Computed values

We ran DFT (PBE) on BaPtSi in No. 187 and found that its net magnetization is 0.00 μB/atom.

We ran DFT (PBEsol) on Sm3Tl5 in Cmcm and found that its Hubbard-I promotion energy of an f electron into empty conduction states is 5.8 eV.

We ran r2SCAN+rVV10 on Au3Bi4Ce3 in No. 220 (remark: the magnetic order is undecided) and found that its net magnetization is 0.30 μB/atom.

When chromium thiochloride in No. 109 is calculated with r2SCAN+rVV10, the cell volume per atom is 19.6 Å³/atom.

We ran DFT (PBE) on Cs2Pd in Pnma and found that its net magnetization is 0.00 μB/atom.

When Cu5O6Pb in No. 74 is calculated with DFT (r2SCAN), the max. AM spin splitting is 0.08 eV, the average altermagnetic spin splitting is 0.011 eV and the E(lowest non-altermagnetic order) − E(lowest altermagnetic order) is 2.7 meV per magnetic atom.

We ran r2SCAN+U on CoO in P-3m1 (remark: the magnetic order is undecided) and found that its net magnetization is 0.10 μB/atom.

When NbO4Pu in No. 15 is calculated with DFT (r2SCAN), the heat of formation is -3.27 eV per atom.

When CaFe2SiN4 in Pmn21 is calculated with DFT (r2SCAN), the heat of formation is -0.75 eV per atom.

When Ac2PdRu in No. 225 is calculated with DFT (r2SCAN), the net magnetization is 0.00 μB/atom.

When FeMnPRh in No. 82 is calculated with DFT (r2SCAN), the density is 7.88 g/cm^3, the decomposition energy (negative if stable) is 126 meV/atom, the E_coh per atom is 4.62 eV per atom and the total density of states (TDOS) at EF is 0.51 per eV per atom.

We ran r2SCAN+U on Na2NiPdF6 in R3 and found that its density is 4.27 g/cm^3 and its decomposition energy (negative if stable) is 22 meV/atom.

When U10Si9 in C2/m is calculated with DFT (r2SCAN), the net magnetization is 0.00 μB/atom.

When O6RbSeTa in No. 11 is calculated with DFT (r2SCAN), the net magnetization is 0.00 μB/atom.

We ran DFT (r2SCAN) on BaCaSn in No. 139 and found that its heat of formation is -0.69 eV per atom.

When Cs3As in I4/m is calculated with r2SCAN+rVV10, the cell volume per atom is 57.2 Å³/atom. In experiments on Cs3As (P63cm), the volume is 46.77 Å³/atom (293 K, diffraction).

We ran r2SCAN+rVV10 on Tl2PdTe2 in Pbam and found that its net magnetization is 0.00 μB/atom.

We ran r2SCAN+rVV10 on BaCl2O2Si in No. 194 and found that its cell volume per atom is 23.0 Å³/atom.

We ran DFT (r2SCAN) on half-Heusler AuScSn in No. 216 and found that its heat of formation is -0.85 eV per atom.

When monoclinic caustic soda is calculated with DFT (r2SCAN), the modulus of rigidity is 13 GPa and the Young's modulus of elasticity is 31.8 GPa.

We ran r2SCAN+U on LaMnO6Ru in No. 149 and found that its heat of formation is -2.23 eV per atom.

We ran DFT (r2SCAN) on Ca2NiSi2 in No. 12 and found that its cell volume per atom is 20.1 Å³/atom.

We ran DFT (r2SCAN) on Au3NaSn2 in No. 15 and found that its net magnetization is 0.00 μB/atom.

We ran r2SCAN+U+rVV10 on Co2FO4P in No. 15 and found that its density is 4.52 g/cm^3 and its decomposition energy (negative if stable) is 57 meV/atom.

We ran hybrid DFT (HSE06) on BiInSe3 in No. 160 and found that its calculated smallest direct gap is 1.10 eV.

We ran DFT (r2SCAN) on YNiP in P63/mmc and found that its density is 5.87 g/cm^3, its decomposition energy (negative if stable) is -55 meV/atom, its E_coh per atom is 5.39 eV per atom and its total density of states (TDOS) at EF is 0.47 per eV per atom.

When B3Re2 in No. 194 is calculated with DFT (PBE), the modulus of rigidity is 254 GPa and the Young's modulus of elasticity is 612 GPa.

We ran r2SCAN+U on Cl6MnV in No. 5 and found that its net magnetization is 0.75 μB/atom.

We ran r2SCAN+U on Ba9FeO10 in No. 164 and found that its largest atomic magnetic moment is 2.90 μ_B, its magnetization is 0.00 T and its min(E_non-FM) − EFM is -41 meV per magnetic atom.

When calcium metatantalate in No. 162 is calculated with DFT (r2SCAN), the calculated band gap is 4.75 eV. In experiments on CaTa2O6 (phase not stated), the band gap is 4.0 eV.

When CoCrLa2O6 in No. 148 is calculated with r2SCAN+U, the net magnetization is 0.30 μB/atom.

We ran DFT (r2SCAN) on Cu2Te2Tl in No. 139 and found that its net magnetization is 0.00 μB/atom.